Q: What does DFT (PBEsol) give for Sc2Cu2S5 in P4_2/m?
A: The density is 3.912 g/cm³, the mean distance to the nearest neighbour is 2.366 Å, the lattice constant a is 7.177 Å, the lattice constant c is 6.218 Å and the mean distance from the Sc site to its 8 nearest neighbours is 2.741 Å.

Q: What does TM give for W2V2STe7 in P3m1 ((0001) biaxial strain, ε = +2%)?
A: The net magnetic moment is 0.2 μB/atom.

Q: What does DFT (r2SCAN) give for MgHg3S4 in R3m ((0001) biaxial strain, ε = +1.6%)?
A: The volume is 26 Å³/atom.

Task: estimate the DFT-LDA result for quaternary Heusler CrFeCoGe in F-43m (-1.6% biaxial strain in the (001) plane).
Answer: orbital moment of the most magnetic element -0.008 μB, energy relative to the unstrained cell 1.917 meV/atom and mean in-plane stress, positive in tension -1.716 GPa

Q: What does GW (G0W0 from PBE) give for RbCN5O2 in Cc?
A: The calculated band gap is 6.4 eV.

Task: estimate the SevenNet-l3i5 (machine-learned potential) result for Zr2CoAs2 in P6_3/mmc.
Answer: lowest optical phonon at the zone centre (negative if imaginary) -61.41 cm⁻¹

Task: estimate the PET-OMAD-S+D3(BJ) (machine-learned potential) result for C4H11NO2Te in Pmn2_1 (at a pressure of 1.5 GPa) (remark: without LO-TO splitting).
Answer: highest zone-center phonon frequency 3104 cm-1

Q: What does DFT (PBEsol) give for Fe3As in Pm-3n?
A: The volume is 12 Å³/atom.

Task: estimate the DFT (PBEsol) result for Zr2Cu2GeSiSb2 in P-4m2.
Answer: elastic constant C33 131.8 GPa, elastic constant C44 58.38 GPa, Poisson's ratio (Hill average) 0.292, longitudinal speed of sound in a polycrystal 4.998 km/s, transverse speed of sound in a polycrystal 2.709 km/s and elastic Debye temperature 344.0 K

Q: What does r2SCAN+rVV10 give for SnGe3S4 in Pmmm?
A: The density of states within about 0.2 eV of the Fermi level is 0.025 states/eV per atom.

Task: estimate the DFT-LDA result for GaS in Pnnm (started as P21/c).
Answer: calculated band gap 1.9 eV
When GaS (β) is measured, the band gap is 2.5 eV (indirect).

Q: What does DFT (r2SCAN) give for PdAuIn3 in P2/m?
A: The lattice constant a is 5.634 Å, the lattice constant b is 4.618 Å, the lattice constant c is 8.141 Å, the density is 10.16 g/cm³, the mean distance to the nearest neighbour is 2.760 Å and the β of the conventional cell is 91.00 °.

Q: What does DFT (PBEsol) give for half-Heusler titanium nickel stannide (remark: without LO-TO splitting)?
A: The highest zone-center phonon frequency is 254 cm-1.
In experiments on it, the highest zone-centre phonon is 255 cm⁻¹ (Raman spectroscopy).

Q: What does DFT (r2SCAN) give for RuPt2AgCu4 in R-3m ((11-20) biaxial strain, ε = +1.5%)?
A: The density of states within about 0.2 eV of the Fermi level is 0.499 states/eV per atom, the spin polarisation near the Fermi level is -57.35 % and the largest spin moment on one atom is 1.764 μB.

Q: What does PET-OMat-S (machine-learned potential) give for Fe3Co4Ni5 in Pmm2?
A: The bulk modulus is 178 GPa.

Q: What does SevenNet-l3i5 (machine-learned potential) give for caesium hexafluoroiridate(IV) in P-3m1?
A: The formation energy is -2.3 eV/atom.

Task: estimate the PBEsol+D3(BJ) result for C20H12As4S4 in C2/c.
Answer: hole mass (harmonic mean over directions) 3.428 m_e

Q: What does DFT (PBEsol) give for Sn2SSeTe2 in C2 (C2-ordered, unlike-pair fraction 50%)?
A: The hole mass (harmonic mean over directions) is 0.247 m_e and the energy relative to the C2 order with 100% unlike pairs is -2.927 meV/atom.

Task: estimate the revTPSS result for Al4AsSb3 in I-42m.
Answer: hole mass (harmonic mean over directions) 0.206 m_e

Q: What does DFT (r2SCAN) give for CrGeAl2 in I4/mmm?
A: The volume is 15 Å³/atom.

Task: estimate the DFT (PBEsol) result for Sn2TiO4 in P42/mbc (-3% uniaxial strain along [110]).
Answer: hole mass (harmonic mean over directions) 0.735 m_e, energy relative to the unstrained cell 5.296 meV/atom and uniaxial stress, positive in tension -3.538 GPa

Q: What does DFT-LDA give for Zr2TiPd2Ni2As4 in Pm?
A: The calculated band gap is 0.0 eV.

Task: estimate the LAK result for BaHfBi2O8 in C2/m (remark: doubtful: it includes the strain energy of another functional's geometry).
Answer: formation energy -1.9 eV/atom

Q: What does DFT (PBEsol) give for chalcopyrite copper thiogallate in I-42d?
A: The volume is 18 Å³/atom.
In the lab, it shows a volume of 18.75 Å³/atom (diffraction).